Simulation summary

At the LDA level, CeAu₄ZnGa (P4₂/mmc, no. 131) shows a N(E) within ~0.4 eV of E$_{F}$ of 1.570 states/eV per atom, a spin polarization around the Fermi energy of 39.66 % and a maximum site-projected spin moment of 0.505 Bohr magnetons. At the PET-OMat-S (machine-learned potential) level, Ni$_{3}$Ag$_{7}$ (No. 12) shows a bulk modulus K of 109 GPa. At the vdW-DF-cx level, Nb$_{2}$PtLi$_{3}$ (No. 25) shows a calculated bandgap energy of 0.00 eV. At the PBEsol level, LaZn$_{2}$GeC (No. 63) (-0.8% biaxial strain in the (001) plane) shows a calculated bandgap energy of 0.00 eV. At the PBEsol level, Zr$_{3}$NiGe$_{2}$Si$_{2}$ (No. 25) (at 20 GPa) shows a N(E) within ~0.2 eV of E$_{F}$ of 0.379 states/eV per atom. At the v2-sregTM level, YMn₂Sn₂ (I4/mmm, no. 139) (remark: not the ground state) shows a magnetization M of 1.47 μ_B/atom. According to DD-r2SCANH, Nb$_{2}$Co$_{2}$SiGe (No. 115) (+1.2% uniaxial strain along [001]) has a calculated bandgap energy of 1.39 eV. At the r2SCAN level, BaCdSbF (P4/nmm) shows a lattice parameter along the a axis of 4.617 Å, a unit-cell edge length c of 9.787 Å, a mass per unit volume of 6.217 g/cm³ and a nearest-neighbor distance averaged over all atoms of 2.810 Å. When it is measured, a = 4.579 Å (single crystal, 200 K, single-crystal diffraction). At the PBEsol level, CrRh (No. 51) (+5.4% shear strain between [010] and [001]) shows a N(E) within ~0.2 eV of E$_{F}$ of 1.008 states/eV per atom, a mean Fermi speed of 3.421 10⁵ m/s, an energy difference ΔE with respect to the unstrained lattice of 13.82 meV/atom and a τ of 6.430 GPa. According to LDA, Cs$_{3}$Cl$_{2}$Br (No. 187) (+1.6% uniaxial strain along [0001], other dimensions held) (remark: doubtful) has an orientationally averaged effective hole mass (harmonic average) of 3.370 m_0. At the PBEsol level, B$_{7}$N$_{3}$P$_{3}$As (No. 44) (at 8 GPa) shows an average volume per atom of 8.9 Å^3/atom. According to HSE06@PBE, orthorhombic CsPbBr$_{3}$ (-1.5% biaxial strain in the (010) plane, other dimensions held) has a calculated bandgap energy of 3.60 eV.